crystal, space group, method, ΔEf [eV/atom], experiment
Na1 Sb1, No. 227, PET-OMat-S (machine-learned potential), -0.12, "Na1 Sb1 (P21/c): formation enthalpy -64 kJ/mol (298 K, thermochemical tables)"